F4 Mn1 Ni1 [Cmmm, #65] by PBE → theoretical band gap 0.64 eV
Co5Ge2Si3 [P4/mmm], at 4 GPa by PBEsol → change in volume -1.850 %
LaCoO3 (lanthanum cobaltite) [Imma, #74], -4.5% biaxial strain in the (010) plane, other dimensions held by r2SCAN → net magnetic moment 0.00 μB/atom; vs experimental value: LaCoO3 (perovskite, pseudocubic): saturation moment per atom 0.7 μB (10 K, per Co, at 25 kOe in plane; epitaxial film, tensile-strained on SrTiO3/Si(100), SQUID magnetometry)
Mo3 S4 Se4 W1 [Cm, #8], +1.5% uniaxial strain along [001] by GFN1-xTB (tight binding) → mean electron effective mass 0.88 m_e
Nb1 S4 W1, nanosheet by RPBE → work function 5.82 eV
CoPt2Ni2Si4 [P3m1], +1% uniaxial strain along [0001] by LDA → theoretical band gap 0.00 eV
As4 Si3 [P-43m, #215] by HSE06 → theoretical band gap 0.80 eV
CdSnO3 (cadmium metastannate) [R32, #155] by PBEsol → shear modulus (Hill average) 48.86 GPa, Young's modulus (Hill average) 132.5 GPa, elastic constant C11 242.6 GPa, elastic constant C12 150.2 GPa, elastic constant C13 101.8 GPa
K3As (potassium arsenide) [Fm-3m, #225] by PBEsol → volume 32.2 Å³/atom; vs experimental value: K3As (P63/mmc): volume 36.99 Å³/atom (diffraction)
Ca2 O6 Ti1 Zr1 [Fm-3m, #225] by rigid-ion Morse (force field) → energy relative to the P4/mmm structure -12.70 meV/atom
Ca1 F4 Pb1 [R-3m, #166] by PBEsol → elastic Debye temperature 295.8 K
Ag4 Ni1 [C2/m, #12] by r2SCAN (remark: doubtful: it includes the strain energy of another functional's geometry) → formation energy 0.18 eV/atom
Cu3 Ru2 [R-3m, #166], -1.5% biaxial strain in the (0001) plane by PBEsol → volume 12.2 Å³/atom
Ga2 S1 Se1 [P-6m2, #187], -2.4% uniaxial strain along [1-100] by HSE06@PBE → theoretical band gap 1.83 eV
Ba2 Ga1 O6 Os1 [Fm-3m, #225] by MACE-MPA-0 (machine-learned potential) (remark: not the ground state) → bulk modulus 133 GPa
CuAlO2 (copper aluminum oxide) [Pna21, #33] by PW91 (remark: doubtful: it includes the strain energy of another functional's geometry) → formation energy -1.90 eV/atom
Ta3NbO10 [Pmm2] by PBE → mean electron effective mass 0.59 m_e
F2 Ge1 O4 V2 [Pnma, #62], -2% biaxial strain in the (100) plane by PBEsol → net magnetic moment 0.44 μB/atom
Ag1 Pb1 Sc4 [P-6m2, #187] by SevenNet-0 (machine-learned potential) → shear modulus (Hill average) 8.49 GPa, Young's modulus (Hill average) 24.49 GPa, elastic constant C11 84.91 GPa, elastic constant C12 79.09 GPa, elastic constant C13 48.24 GPa, elastic constant C33 109.5 GPa
Ge1 Hf1 Mo1 [I4mm, #107] by PBEsol → volume 16.9 Å³/atom
La1 O8 Si2 Ta1 [I-4m2, #119], at 5 GPa by r2SCAN → theoretical smallest direct gap 3.621 eV
Co1 Ru1 [Pm-3m, #221] by TPSS → density of states within about 0.2 eV of the Fermi level 1.533 states/eV per atom, mean Fermi velocity 3.564 10⁵ m/s, spin polarisation near the Fermi level -34.62 %, largest spin moment on one atom 1.465 μB
Pb1 S2 Sn1 [Pmm2, #25] by PW91 → formation energy -0.63 eV/atom
AlB2-type NbB2 [P6/mmm], +1.5% uniaxial strain along [1-100] by SCAN → theoretical band gap 0.00 eV; vs experimental value: unstrained NbB2 (AlB2 type, P6/mmm): band gap 0 eV (a metal, no gap)
F1 H1 Zn1 [F-43m, #216] by PBEsol → lowest optical phonon at the zone centre (negative if imaginary) 175.9 cm⁻¹, mean electronic relative permittivity 5.486, long-wavelength refractive index (mean over directions) 2.342, birefringence (extraordinary less ordinary index) 0.000
Fe1 Ni7 [Fm-3m, #225] by PBE → volume 11.0 Å³/atom
Fe1 Ni4 Pd2 Pt1 [Pmm2, #25] by EAM (force field) (remark: without LO-TO splitting) → highest zone-center phonon frequency 280 cm-1
Mg1 O6 Pt1 Sr3 [R-3c, #167], +1.6% uniaxial strain along [1-100] by LDA (remark: doubtful) → mean electron effective mass 4.18 m_e
HfZr2NbO8 [I-42m] by PET-OMat-S (machine-learned potential) → volume 11.3 Å³/atom
Lu1 Nb1 O6 Pb2 [P4/mmm, #123] by r2SCAN (remark: doubtful) → hole mass (harmonic mean over directions) 0.866 m_e
WS2 (tungsten disulfide) [P63/mmc, #194], +2% biaxial strain in the (0001) plane by vdW-DF-cx → energy relative to the unstrained cell 12.62 meV/atom, mean in-plane stress, positive in tension 5.552 GPa
Y2ScInN4 [R3m], -3.6% biaxial strain in the (0001) plane by LDA → mean electron effective mass 0.34 m_e